Simulation summary

## CsKPdF6 [F-43m]
PET-OMAD-S+D3(BJ) (machine-learned potential) results
atomic volume: 17.2 Å³/atom

## monoclinic Ga₂Al₂N₃P [#8]
MACE-MPA-0 (machine-learned potential) results
atomic volume: 13.5 Å³/atom

## cubic Lu₃ZrSe₄ [#221]
r²SCAN results
atomic volume: 21.7 Å³/atom

## Sn7Ge2Si7 [P3m1], at 3 GPa
GGA-PBEsol results
atomic volume: 25.0 Å³/atom

## cubic Sr₂AlBiO₆ [#225], pressurized to 9 GPa
MACE-MPA-0 (machine-learned potential) results
atomic volume: 12.4 Å³/atom

## cubic Li₃Ga [#225], uniaxial strain ∥ [111]: -0.5%
GGA-PBE results
atomic volume: 16.2 Å³/atom

## CSi2 [P-3m1], +0.75% uniaxial strain along [11-20]
GGA-PBEsol results
atomic volume: 12.8 Å³/atom

## monoclinic Ga₃Al₃As₅Sb [#8], ε_biax = -1% in the (001) plane
GFN1-xTB (tight binding) results
atomic volume: 23.2 Å³/atom

## monoclinic Ge₃Si₅ [#8]
Tersoff (force field) results
atomic volume: 21.0 Å³/atom

## hexagonal TaWS₄ [#187]
rVV10 results
atomic volume: 19.3 Å³/atom

## Si5GeSb8 [Pm]
GGA-PBEsol results
atomic volume: 31.5 Å³/atom

## cubic AuCs [#221]
MS2 results
atomic volume: 38.9 Å³/atom
measured: volume 38.71 Å³/atom (diffraction)

## rhombohedral CoNiSi₂Ge₂ [#166]
GGA-PBEsol results
atomic volume: 13.7 Å³/atom

## cubic MgCdAl₄O₈ [#216], ε_biax = +1.5% in the (001) plane
SevenNet-0 (machine-learned potential) results
atomic volume: 10.4 Å³/atom

## Si2SnGe [P31m]
GGA-PBEsol results
atomic volume: 23.9 Å³/atom

## CuScSi2O6 [C2/c]
MACE-MPA-0 (machine-learned potential) results
atomic volume: 14.8 Å³/atom

## PbZnS2 [P3m1]
PBE+U results
atomic volume: 26.4 Å³/atom

## Sc7YN8 [Cmmm]
PET-OMAD-S (machine-learned potential) results
atomic volume: 11.6 Å³/atom

## orthorhombic silver nitrite [#44], uniaxial strain ∥ [100]: +1.2%
r²SCAN+D3(BJ) results
atomic volume: 13.1 Å³/atom
measured: unstrained AgNO2 (Imm2): volume 14.10 Å³/atom (diffraction)

## CdCrTe2 [R3m]
LDA results
atomic volume: 30.7 Å³/atom

## monoclinic In₂GaSb₃ [#6]
GGA-PBE results
atomic volume: 34.3 Å³/atom

## orthorhombic SnSi₃Ge₄ [#38], ε_biax = -1% in the (001) plane
CHGNet 0.3.0 (machine-learned potential) results
atomic volume: 23.7 Å³/atom

## monoclinic HfTiNbWN₄ [#10]
PET-OMat-S (machine-learned potential) results
atomic volume: 10.7 Å³/atom

## monoclinic W₂Mo₅ [#12], pressurized to 5 GPa
EAM (force field) results
atomic volume: 15.5 Å³/atom

## Te4Se5 [P1], P1 order with 44% unlike pairs
GGA-PBEsol results
atomic volume: 27.8 Å³/atom

## hexagonal Co₄SnP [#187]
GGA-PBE results
atomic volume: 12.2 Å³/atom

## Mo3Si3C5 [Cm]
PET-OMat-S (machine-learned potential) results
atomic volume: 10.5 Å³/atom

## monoclinic Au₄Pb₂P₃Sb [#8], uniaxial strain ∥ [100]: -2%
GGA-PBEsol results
atomic volume: 22.6 Å³/atom

## ThCr2Si2-type BaRu₂As₂
PET-MAD-S 1.6 (machine-learned potential) results
atomic volume: 21.5 Å³/atom

## tetragonal MnFe₂Ni₉ [#123], ε_biax = +0.75% in the (001) plane
MACE-MPA-0 (machine-learned potential) results
atomic volume: 11.3 Å³/atom

## hexagonal Ta₂NbN₃ [#189], pressurized to 4 GPa
PET-MAD-S 1.6 (machine-learned potential) results
atomic volume: 11.3 Å³/atom

## NiPSe3 [R3], +0.75% biaxial strain in the (0001) plane
rev-vdW-DF2 results
atomic volume: 21.1 Å³/atom